With HSEsol, we obtain for Al2 Au1 Mg1 Pt2 Zr3 in Amm2 a V/N of 18.0 Å³/atom.
Calculations on Hg1 Se1 Te4 Zn4 in Cm ((001) in-plane biaxial strain of +0.75%) with Stillinger-Weber (force field) (remark: without LO-TO splitting) yield a highest phonon wavenumber at q = 0 (without LO–TO splitting) of 301 cm^-1.
Calculations on Cs2Bi2O5 in P1 (-2.25% uniaxial strain along [100]) with DFT (PBEsol) yield an E_strain of 2.228 meV atom⁻¹ and a σ (uniaxial, tension positive) of -1.321 GPa.
With HSE12, we obtain for Ag2 Ni1 Sn2 in P-6m2 a V/N of 19.0 Å³/atom.
Calculations on Al1 Ga3 Mg2 O8 in R-3m (under +3% shear between [11-20] and [1-100]) with DFT (PBEsol) yield a static εr of 9.8.
Calculations on Mg2 Mn2 S3 Te1 in Pm with r2SCAN meta-GGA yield a mean distance between the magnesium site and the 3 closest atoms of 2.524 Å.
Calculations on orthorhombic Sb2Se3 in Pnma with r²SCAN+rVV10 yield an enthalpy of formation of -0.29 eV per atom. When it is measured, the formation enthalpy is -128 kJ/mol, or -0.265 eV per atom (at 298.15 K, by direct synthesis calorimetry).
Calculations on Y2Ir2Cd in Immm with r2SCAN meta-GGA yield an EPC constant λ of 0.883 and an electronic MFP λe (T = 300 K) of 6.775 nm.
Calculations on Al1 La1 Mg1 Y1 in F-43m with MS1 yield an enthalpy of formation of -0.30 eV per atom.
Calculations on C1 Nb2 Si1 in P6_3/mmc with HSE12 yield a bulk elastic modulus of 234 GPa.
With TASK, we obtain for Mg1 Se3 Sr2 in Immm (lattice fixed to that of Ca2MgSe3) a median optical transition energy of 8.077 eV.
Calculations on Ta3Mn3Ir3Al2Tl in Imm2 with PET-OMat-S (machine-learned potential) (remark: without LO-TO splitting) yield a highest phonon wavenumber at q = 0 (without LO–TO splitting) of 315 cm^-1.